{"compound": "Ga3S4", "space_group": "#44", "method": "r2SCAN+rVV10", "theoretical minimum direct band gap [eV]": 2.82}
{"compound": "YMn2CmO3Se2", "space_group": "#21", "method": "HSE", "theoretical minimum direct band gap [eV]": 3.01}
{"compound": "orthorhombic SrTcO3", "method": "HSE", "theoretical minimum direct band gap [eV]": 2.72, "crystal density [g/cm3]": 6.32, "decomposition energy (negative if stable) [meV per atom]": -56}
{"compound": "TbH3", "space_group": "#12", "method": "HSE", "remark": "4f levels left out", "theoretical minimum direct band gap [eV]": 1.91}
{"compound": "YGeN2", "space_group": "#25", "method": "r²SCAN", "theoretical minimum direct band gap [eV]": 1.42}
{"compound": "SrBr2", "space_group": "P42/mnm", "method": "HSE", "theoretical minimum direct band gap [eV]": 5.62}
{"compound": "NiPd2O3", "space_group": "#15", "method": "r2SCAN+U", "theoretical minimum direct band gap [eV]": 0.36}
{"compound": "CaCd2Cl6", "space_group": "#162", "method": "HSE", "theoretical minimum direct band gap [eV]": 5.26, "theoretical band gap including spin-orbit coupling [eV]": 5.15}
{"compound": "ordered Ag3AuTe1.5S0.5", "space_group": "#5", "method": "HSE", "theoretical minimum direct band gap [eV]": 0.64}
{"compound": "BaSrLaSc2AlO8", "space_group": "#7", "method": "HSE", "theoretical minimum direct band gap [eV]": 5.15}
{"compound": "Mg2Ga2S5", "space_group": "#164", "method": "HSE", "theoretical minimum direct band gap [eV]": 2.37, "theoretical band gap including spin-orbit coupling [eV]": 2.33}
{"compound": "CuAl2PN4", "space_group": "#121", "method": "r2SCANh", "theoretical minimum direct band gap [eV]": 3.84, "crystal density [g/cm3]": 4.29, "decomposition energy (negative if stable) [meV per atom]": -51}
{"compound": "Ca4HfSi4O14·5H2O", "space_group": "#1", "method": "r2SCANh", "theoretical minimum direct band gap [eV]": 5.93, "crystal density [g/cm3]": 3.32, "decomposition energy (negative if stable) [meV per atom]": 39}
{"compound": "orthorhombic perovskite GdRuO3", "method": "HSE", "theoretical minimum direct band gap [eV]": 1.78}
{"compound": "MgVO2", "space_group": "#166", "method": "r2SCANh", "theoretical minimum direct band gap [eV]": 3.35, "crystal density [g/cm3]": 4.67}
{"compound": "CoMn2S3", "space_group": "#115", "method": "r2SCAN+rVV10", "theoretical minimum direct band gap [eV]": 0.76}
{"compound": "ZrO(NO3)2", "space_group": "#11", "method": "r2SCAN+rVV10", "theoretical minimum direct band gap [eV]": 3.97}
{"compound": "MgAl2Se4", "space_group": "#65", "method": "HSE", "theoretical minimum direct band gap [eV]": 2.07}
{"compound": "CuFeO(AsO4)", "space_group": "#62", "method": "HSE", "theoretical minimum direct band gap [eV]": 3.70, "theoretical band gap including spin-orbit coupling [eV]": 3.68}
{"compound": "BiFeO3", "space_group": "Cc", "method": "HSE", "theoretical minimum direct band gap [eV]": 3.26}
{"compound": "VOF", "space_group": "#1", "method": "HSE", "theoretical minimum direct band gap [eV]": 2.39, "crystal density [g/cm3]": 4.41, "decomposition energy (negative if stable) [meV per atom]": 56, "experiment": "VOF (rutile, P42/mnm): density 4.41 g/cm³ (X-ray density, X-ray cell)"}
{"compound": "Ge3N4", "space_group": "P31c", "method": "HSE", "theoretical minimum direct band gap [eV]": 3.85, "theoretical band gap including spin-orbit coupling [eV]": 3.80}
{"compound": "Ba4CuN3", "space_group": "#2", "method": "r²SCAN", "theoretical minimum direct band gap [eV]": 0.30}
{"compound": "Rb4KBaMg8Ga8(NO)F48·2H2O", "space_group": "P1", "method": "HSE", "theoretical minimum direct band gap [eV]": 2.69, "theoretical band gap including spin-orbit coupling [eV]": 2.69}
{"compound": "CsMn4SbS3", "space_group": "Cmcm", "method": "HSE", "theoretical minimum direct band gap [eV]": 2.48, "crystal density [g/cm3]": 3.23, "decomposition energy (negative if stable) [meV per atom]": 6}
{"compound": "BiGa2OF7", "space_group": "Imm2", "method": "HSE", "theoretical minimum direct band gap [eV]": 6.02}
{"compound": "NdCuO3", "space_group": "#62", "method": "r2SCAN+U", "remark": "4f levels left out", "theoretical minimum direct band gap [eV]": 0.39}
{"compound": "Sr3NiO5", "space_group": "#11", "method": "r2SCAN+U", "theoretical minimum direct band gap [eV]": 1.22}
{"compound": "FeScAlCrTe6", "space_group": "#11", "method": "r2SCAN+rVV10", "theoretical minimum direct band gap [eV]": 0.47}
{"compound": "w-AlN", "method": "HSE", "theoretical minimum direct band gap [eV]": 5.62, "crystal density [g/cm3]": 3.28, "decomposition energy (negative if stable) [meV per atom]": -1506, "experiment": "band gap 6.0 eV (hexagonal), density 3.3 g/cm³ (ceramic, AlN > 97%)"}
{"compound": "LiAgFeNbO5", "space_group": "Pca21", "method": "HSE", "theoretical minimum direct band gap [eV]": 2.90}
{"compound": "rock-salt YN", "method": "HSE", "theoretical minimum direct band gap [eV]": 1.56, "experiment": "smallest direct gap 1.45 eV (powder, optical absorption edge)"}